First-principles data

CoCa4 (Pm-3m, no. 221) was studied in LDA, where its cell volume per atom equals 30.4 Å^3/atom.

PtCoWTi (Pmmm, no. 47) was studied in rev-vdW-DF2, where its cell volume per atom equals 14.0 Å^3/atom.

Within vdW-DF-C09, Hf3N (P6322, no. 182) is found to have a cell volume per atom of 17.1 Å^3/atom.

ordered ZnS0.5Te0.5 (P-4m2, no. 115) (+1.6% uniaxial strain along [001]) was studied in Stillinger-Weber (force field), where its cell volume per atom equals 24.4 Å^3/atom.

IrPtLaP2 (I-4m2, no. 119) was studied in GGA-PBEsol, where its cell volume per atom equals 17.4 Å^3/atom.

fluorite-type cobalt disilicide (Fm-3m, no. 225) (+1% biaxial strain in the (001) plane) was studied in LDA, where its cell volume per atom equals 12.4 Å^3/atom. Experiment gives unstrained CoSi2 (Fm-3m) a volume of 12.87 Å³/atom (diffraction).

Within BEEF-vdW, MgSiN2 (Cm) is found to have a cell volume per atom of 10.9 Å^3/atom.

Within GGA-PBEsol, InAlN2 (R-3m) (+1.6% biaxial strain in the (11-20) plane) is found to have a cell volume per atom of 10.6 Å^3/atom.

half-Heusler RhZrSb (+0.5% biaxial strain in the (110) plane) was studied in GGA-PBEsol, where its cell volume per atom equals 20.5 Å^3/atom.

Ga2Al3As5 (Imm2) was studied in LDA, where its cell volume per atom equals 22.4 Å^3/atom.

Within r²SCAN, Sr3Mg2Cu2As4 (P-3m1) is found to have a cell volume per atom of 23.4 Å^3/atom.

Within GGA-PBEsol, Ga2Ti4VTa (I4/mmm, no. 139) is found to have a cell volume per atom of 15.4 Å^3/atom.